Computed values

We ran DFT (r2SCAN) on Au2InAlSSe3 [P1] and found that its volume is 26 Å³ per atom.
When CoNi2Si2 [I4/mmm] is calculated with SevenNet-0 (machine-learned potential), the volume is 12 Å³ per atom.
When monoclinic ordered Ga0.875Al0.125N [Cm] (under 6 GPa) is calculated with CHGNet 0.3.0 (machine-learned potential), the volume is 11 Å³ per atom.
When cubic Ru6CoAg [Pm-3] is calculated with MACE-MPA-0 (machine-learned potential), the volume is 14 Å³ per atom.
We ran HISS on AlB4NP4 [R3m] (at 5 GPa) and found that its volume is 11 Å³ per atom.
When orthorhombic ordered Mg0.5Hg0.5SiAs2 [Ama2] is calculated with DFT (PBEsol), the volume is 24 Å³ per atom.
When AlPd6Te [P4/mmm] is calculated with r²SCAN+SOC, the volume is 16 Å³ per atom.
Measurements on unstrained Ti6O (P-31c) find a volume of 15.49 Å³/atom (diffraction). We ran GFN1-xTB (tight binding) on Ti6O [P-31c] (+3.6% biaxial strain in the (10-10) plane) and found that its volume is 16 Å³ per atom.
When monoclinic CoGe [C2/m] is calculated with rVV10, the volume is 14 Å³ per atom.
We ran PET-MAD-S 1.6 (machine-learned potential) on orthorhombic LiCuZnHfS4 [P222] (uniaxially strained by -2% along [010]) and found that its volume is 20 Å³ per atom.
When orthorhombic ordered Sn0.5Ge0.5Pb4 [Imm2] is calculated with DFT (PBEsol), the volume is 39 Å³ per atom.
We ran WC on KAlSe2 [I-42d] (at 8 GPa) and found that its volume is 23 Å³ per atom.
When orthorhombic NOBr [Pnma] is calculated with vdW-DF3-opt2, the volume is 20 Å³ per atom.
Measurements on C6HBr2N3O6 (C2) at ambient pressure find a volume of 14.61 Å³/atom (296 K, diffraction). We ran PBEsol+D3 on monoclinic C6HBr2N3O6 [C2] (under 4.5 GPa) and found that its volume is 11 Å³ per atom.
We ran DFT (PBEsol) on trigonal Ni2PdSn2 [P3m1] and found that its volume is 16 Å³ per atom.
When trigonal CuCdZn2O4 [P3m1] is calculated with DFT (PBEsol) (remark: doubtful), the volume is 13 Å³ per atom.
We ran SCAN+rVV10 on tetragonal AgIn3Sb2Te2 [P-4m2] and found that its volume is 34 Å³ per atom.
We ran hybrid DFT (HSE06) on orthorhombic La3TiO4Cl5 [Pnma] and found that its volume is 19 Å³ per atom.
We ran DFT (PBEsol) on monoclinic Ta5Ag3 [C2/m] and found that its volume is 17 Å³ per atom.
When rhombohedral MgGeN2 [R-3m] (uniaxially strained by +1% along [1-100]) is calculated with DFT (PBEsol), the volume is 10 Å³ per atom.
When monoclinic Nb4Co3Ni3Cu2 [Pm] is calculated with hybrid DFT (HSE06), the volume is 13 Å³ per atom.
We ran r²SCAN+rVV10 on WSn2S6 [C2/m] (-1% uniaxial strain along [010]) and found that its volume is 22 Å³ per atom.
Experimentally, AlPO4 (P3121) has a volume of 12.86 Å³/atom (diffraction). We ran DFT (r2SCAN) on AlPO4 [Cmcm] and found that its volume is 10 Å³ per atom.
We ran SCAN on InGaAlN3 [P3m1] and found that its volume is 12 Å³ per atom.
When orthorhombic CaYCo [Cmcm] (NM calculation) is calculated with DFT (r2SCAN), the volume is 27 Å³ per atom.
We ran SevenNet-0 (machine-learned potential) on rhombohedral SrB2PtO6 [R-3] and found that its volume is 12 Å³ per atom.
When tetragonal SmFeGe [P4/nmm] is calculated with DFT (PBEsol), the volume is 19 Å³ per atom.
When trigonal ordered Cs0.5K2.5P [P3m1] is calculated with r²SCAN-L, the volume is 36 Å³ per atom.
When Li2BaSiO4 (P63cm) is measured, the volume is 12.55 Å³/atom (298 K, diffraction). We ran DFT (PBEsol) on tetragonal Li2BaSiO4 [I-42m] and found that its volume is 12 Å³ per atom.
In experiments on Si (Fd-3m), the volume is 20.02 Å³/atom (300 K, diffraction). We ran GFN1-xTB (tight binding) on 4H-Si [P6_3/mmc] and found that its volume is 22 Å³ per atom.
We ran r²SCAN+SOC on tetragonal Hf5Se4 [I4/m] and found that its volume is 21 Å³ per atom.
Experimentally, C10H14O4Pt (P-1) at ambient pressure has a volume of 9.54 Å³/atom (200 K, diffraction). We ran r²SCAN+D3(BJ)-ATM+SOC on triclinic C10H14O4Pt [P-1] (under 2 GPa) and found that its volume is 8 Å³ per atom.